When MgHg4S5 (P3m1) (-3% uniaxial strain parallel to [1-100]) is calculated with MACE-MPA-0 (machine-learned potential), the atomic volume is 26.1 Å3/atom. Measurements on Nb2O5 (C2/m) find a volume of 14.64 Å³/atom (diffraction). We ran DFT (LDA) on R-niobium(V) oxide and found that its atomic volume is 14.0 Å3/atom.